Calculated properties

Task: estimate the GGA-PBEsol result for CsBrCl2 (space group P63/mmc) (biaxial ε_∥ = +1%, (0001) plane).
Answer: strain energy 0.200 meV/atom and mean in-plane stress σ_∥ (positive = tensile) 0.099 GPa

Task: estimate the HSE result for Ni6Al5Sn (space group Cmmm).
Answer: calculated band gap 0.0 eV

Experimentally, unstrained TlMnF3 (Pm-3m) has an ordered moment of 4.9 μB (for Mn, neutron powder diffraction).
Q: What does AM05 give for cubic perovskite TlMnF3 (-1% strain applied along the [001] axis)?
A: The highest spin moment of any atom is 4.509 μ_B.

Task: estimate the PBEsol+D3 result for Cu2ZnGeS4 (space group Aem2) (remark: doubtful).
Answer: directional harmonic mean hole mass ⟨1/m_h*⟩⁻¹ 0.614 m0